DFT results

| compound | symmetry | functional | remark | result | measured |
|---|---|---|---|---|---|
| CaAl₂Cu₄ | I4/mmm | r2SCAN-L | doubtful: it includes the strain energy of another functional's geometry | E_f -0.25 eV atom⁻¹ | - |
| Hf₃NbC₄ | Cmmm | r2SCAN+rVV10 | - | E_f -1.09 eV atom⁻¹ | - |
| BaLaCu4 | P6/mmm | HSE12s | - | theoretical bandgap 0.00 eV | - |
| hcp elemental sodium | - | DFT-PBEsol | - | V/N 36.3 Å^3/atom | volume = 37.81 Å³/atom (5 K, diffraction) |
| BeCd₂HgTe₄ | I4̄2m | DFT-PBEsol | - | directionally averaged hole effective mass (harmonic mean) 0.161 mₑ; shear modulus (VRH average) 18.31 GPa; Young's modulus (Voigt–Reuss–Hill average) 48.44 GPa; stiffness matrix element C11 60.84 GPa; stiffness matrix element C12 37.60 GPa; stiffness matrix element C13 37.74 GPa | - |
| Sr₄H₃F₅ | P4̄3m | DFT-r2SCAN | - | V/N 16.3 Å^3/atom | - |
| CoNi₂CuAl₄ | Pmmm | SevenNet-l3i5 (machine-learned potential) | - | lowest ω_opt(Γ) (< 0 if imaginary) 85.08 cm⁻¹ | - |
| Ca₂IrO₃ | Immm | DFT-PBEsol | - | lowest ω_opt(Γ) (< 0 if imaginary) 134.7 cm⁻¹ | - |